Simulation summary

1. AgCNS (Pnnm), +1.5% biaxial strain in the (001) plane: r²SCAN+D3(BJ)+SOC volume 19.4 Å3/atom [lab value: unstrained AgCNS (Pnnm): volume = 20.16 Å³/atom (diffraction)]
2. In3P2Sb (I-4m2), at 2 GPa: PET-OMAD-S (machine-learned potential) volume 27.3 Å3/atom
3. K3La2YTe6 (C2/m): PET-OMAD-S (machine-learned potential) volume 36.6 Å3/atom
4. Cs2KRbSe2 (P-4m2): HISS volume 45.5 Å3/atom